First-principles data

compound & symmetry & case & measured & functional & remark & result \\
\hline
Zr3WRu2Si3 & Amm2 & (010) surface, 5.9 Å film & - & PBE & - & mean distance to the closest neighbouring atom 2.566 Å; z$_{max}$ − z$_{min}$ of the slab's atomic positions 4.502 Å; shortest interatomic contact 2.412 Å \\
galena (PbS) & Fm-3m & (110) surface, 8.5 Å film & - & r²SCAN & doubtful: it includes the strain energy of another functional's geometry & surface energy per unit area 0.32 J m⁻² \\
Sc4InN5 & C2/m & (100) surface, 13.8 Å film & - & PBE & - & WF 3.45 eV \\
tetragonal tin disulfide (SnS$_{2}$) & I$\bar{4}$2d, No. 122 & (110) facet, 11.7 Å film & SnS2 (P-3m1): ionisation energy = 6.44 eV (single crystal, 300 K, slight surface contamination, possible band bending, XPS) & r²SCAN & - & ionisation energy 6.78 eV \\
trigonal CrZrCN & P3m1, No. 156 & - & - & LDA & - & DOS near E$_{F}$ (about ±0.2 eV) 0.934 states/eV per atom; Fermi-surface average of v$_{F}$ 2.107 10⁵ m/s; maximum local spin moment 0.000 Bohr magnetons \\
tetragonal CuNiCo$_{2}$ & I4/mmm, No. 139 & - & - & SevenNet-l3i5 (machine-learned potential) & - & polycrystalline shear modulus in the Voigt-Reuss-Hill approximation 83.55 GPa; E$_{VRH}$ 224.6 GPa; elastic stiffness coefficient c$_{11}$ 286.0 GPa; elastic stiffness coefficient c$_{12}$ 214.9 GPa; elastic stiffness coefficient c$_{13}$ 208.4 GPa; elastic stiffness coefficient c$_{33}$ 333.1 GPa \\
rhombohedral Bi$_{2}$Te$_{2}$Se & R3m, No. 160 & two-dimensional (2D) nanosheet, 2 layers & bulk Bi2Te2Se (kawazulite, rhombohedral tetradymite-type, R-3m): band gap = 0.3 eV (single crystal, 295 K, infrared reflectance with Kramers-Kronig analysis) & HSE06@PBE & - & calculated band gap 0.90 eV \\
rhombohedral AlLaH$_{6}$(11$\bar{2}$0) & R$\bar{3}$m, No. 166 & 12.9 Å film & - & PET-OMAD-S (machine-learned potential) & - & surface energy per unit area 0.24 J m⁻² \\
GeSSe & - & $\mathrm{I_{S}}$ defect in a sheet, 1 in 12 & - & PBE & doubtful & WF 5.77 eV \\
wurtzstannite copper cadmium germanium sulfide & - & $\mathrm{Te_{S}}$ defect (site 2 of 3), 1 in 16 & - & PBE & - & a-axis lattice constant 7.842 Å; lattice parameter b 6.649 Å; unit cell dimension c 6.420 Å; average of the 4 shortest interatomic distances from the doping site 2.618 Å; ΔV/V (per-atom volumes) 2.481 % \\
orthorhombic PbSiGe$_{2}$ & Pmn2$_{1}$, No. 31 & neutral $\mathrm{Pb_{Si}}$ defect, 32-atom cell, from the pure elements & - & SevenNet-l3i5 (machine-learned potential) & - & ΔE$_{f}$ 0.56 eV \\
tetragonal Al$_{2}$GaInN$_{4}$ & P$\bar{4}$2m, No. 111 & $\mathrm{Sn_{In}}$ defect, 1 in 4 & - & RPBE+D3 & doubtful: it includes the strain energy of another functional's geometry & substitution energy E$_{sub}$ 1.13 eV \\
CaCuH3 & Pm-3m & Ga substituting for Cu, 1 in 8 & - & PBEsol & - & DOS near E$_{F}$ (about ±0.4 eV) 0.065 states/eV per atom \\
monoclinic Al$_{2}$ZnNiZr$_{2}$(010) & C2/m, No. 12 & 5.7 Å film & - & vdW-DF-C09 & - & WF 3.87 eV \\
hexagonal CrScC$_{2}$ & P6$_{3}$/mmc, No. 194 & - & - & PBE & - & a-axis lattice constant 3.249 Å; unit cell dimension c 9.027 Å; calculated density 4.869 g/cm^3; mean distance to the closest neighbouring atom 1.870 Å; shortest interatomic contact 1.530 Å \\
Li3As & Fm-3m & neutral As vacancy, 64-atom cell & - & PBE & - & calculated energy of the lowest unoccupied state relative to the highest occupied state 0.000 eV \\
rock salt sodium fluoride & - & $\mathrm{Hg_{Na}}$ defect, 1 in 16 & - & PBE & - & substitution energy E$_{sub}$ 4.49 eV \\
GaBiS$_{3}$ & - & two-dimensional (2D) nanosheet & - & PBEsol & doubtful & average distance from Ga to its 3 nearest neighbors 2.364 Å \\
cubic NbSi & Fm$\bar{3}$m, No. 225 & - & - & PET-OMAD-S (machine-learned potential) & - & volume 16.6 Å³/atom \\
CdI2-type magnesium bromide & - & two-dimensional (2D) nanosheet, 4 layers & - & PBEsol+D3(BJ) & - & E$_{vac}$ − E$_{CBM}$ 2.34 eV \\
trigonal arsenic triiodide (AsI$_{3}$) & P$\bar{3}$1m, No. 162 & two-dimensional (2D) nanosheet, 2 layers & - & HSE06+D3(BJ) & - & calculated direct band gap 2.787 eV \\
orthorhombic Li$_{5}$Cl$_{4}$Br & Immm, No. 71 & - & - & HSE06@PBE & - & calculated widest gap in the density of states around E$_{F}$ 6.825 eV; calculated energy of the lowest unoccupied state relative to the highest occupied state 6.825 eV \\
hexagonal SnSSe & P6$_{3}$mc, No. 186 & two-dimensional (2D) nanosheet, 2 layers & - & PBE+D3(BJ) & - & mean distance to the closest neighbouring atom 2.642 Å; out-of-plane distance between the outermost atoms 8.986 Å; mean interlayer spacing ⟨d⟩ 5.906 Å \\
1T-titanium ditelluride & - & two-dimensional (2D) nanosheet, 2 layers & - & r2SCAN+D3(BJ) & - & cleaving energy 0.44 J m⁻² \\